Computed values

1. AgCuN₂O₂Sn₂ (#6), with the lattice vectors of CuAgGe₂N₂O₂: GGA-PBEsol (remark: without LO-TO splitting) highest-frequency Γ mode without LO–TO splitting 776 1/cm
2. L12 Rh₃Ti: GGA-PBEsol (remark: without LO-TO splitting) highest-frequency Γ mode without LO–TO splitting 224 1/cm
3. Cd2Fe3Si (R-3m): GGA-PBEsol (remark: without LO-TO splitting) highest-frequency Γ mode without LO–TO splitting 416 1/cm
4. AsLa₂Te (#160): SevenNet-0 (machine-learned potential) (remark: without LO-TO splitting) highest-frequency Γ mode without LO–TO splitting 147 1/cm
5. CdHg₃Se₂Te₂ (#25): PET-OMat-S (machine-learned potential) (remark: without LO-TO splitting) highest-frequency Γ mode without LO–TO splitting 155 1/cm
6. CaCo2Si2 (I4/mmm), +2% uniaxial strain along [110]: MACE-MPA-0 (machine-learned potential) (remark: without LO-TO splitting) highest-frequency Γ mode without LO–TO splitting 331 1/cm
7. PbO (plumbous oxide) (#87): LDA (remark: without LO-TO splitting) highest-frequency Γ mode without LO–TO splitting 504 1/cm
8. Ir₂Sn₂Zn (#164): HSE (remark: without LO-TO splitting) highest-frequency Γ mode without LO–TO splitting 198 1/cm
9. CaOTeZn (#186): HSE (remark: without LO-TO splitting) highest-frequency Γ mode without LO–TO splitting 591 1/cm
10. Ge₂S₂Se₄Te (#5), with the lattice vectors of Sn₂TeSe₄S₂: rVV10 (remark: without LO-TO splitting) highest-frequency Γ mode without LO–TO splitting 262 1/cm
11. Hf2WPd (P4/mmm): rev-vdW-DF2 (remark: without LO-TO splitting) highest-frequency Γ mode without LO–TO splitting 170 1/cm
12. ilmenite-type zinc tin trioxide, ε_[0001] = +3.6%, uniaxial: HSE (remark: without LO-TO splitting) highest-frequency Γ mode without LO–TO splitting 635 1/cm
13. Pd5AgS (P4/mmm): HISS (remark: without LO-TO splitting) highest-frequency Γ mode without LO–TO splitting 272 1/cm
14. delafossite AgAlO2 (R-3m): GGA-PBEsol (remark: without LO-TO splitting) highest-frequency Γ mode without LO–TO splitting 695 1/cm; vs measured: highest zone-centre phonon = 711 cm⁻¹ (3-layer polytype, powder, Raman)
15. YScIn6 (P4/mmm): HSE (remark: without LO-TO splitting) highest-frequency Γ mode without LO–TO splitting 187 1/cm
16. PdSn4 (Ccce), on the lattice of AuSn4: r²SCAN (remark: without LO-TO splitting) highest-frequency Γ mode without LO–TO splitting 138 1/cm
17. ZrTiAs2 (P-3m1): LDA (remark: without LO-TO splitting) highest-frequency Γ mode without LO–TO splitting 267 1/cm
18. BaCdIn3 (I-4m2), +2% uniaxial strain along [100], other dimensions held: GGA-PBEsol (remark: without LO-TO splitting) highest-frequency Γ mode without LO–TO splitting 156 1/cm
19. Cl₄SeTe₃Zr₂ (#8), [100]–[010] shear strain: +3%: PET-MAD-S 1.6 (machine-learned potential) (remark: without LO-TO splitting) highest-frequency Γ mode without LO–TO splitting 273 1/cm
20. MgO₇Zn₆ (#160): r²SCAN (remark: without LO-TO splitting) highest-frequency Γ mode without LO–TO splitting 633 1/cm
21. Cd₃PbSe₂Te₂ (#38): GGA-PBEsol (remark: without LO-TO splitting) highest-frequency Γ mode without LO–TO splitting 191 1/cm
22. Ga₂Ni₃W (#123): SevenNet-0 (machine-learned potential) (remark: doubtful: it relaxed to a cell whose proportions differ from the given one's by over 8%; without LO-TO splitting) highest-frequency Γ mode without LO–TO splitting 224 1/cm
23. BaBrNSr (#160): vdW-DF (remark: without LO-TO splitting) highest-frequency Γ mode without LO–TO splitting 357 1/cm
24. Hf₃MgN₄ (#221): GGA-PBEsol (remark: without LO-TO splitting) highest-frequency Γ mode without LO–TO splitting 549 1/cm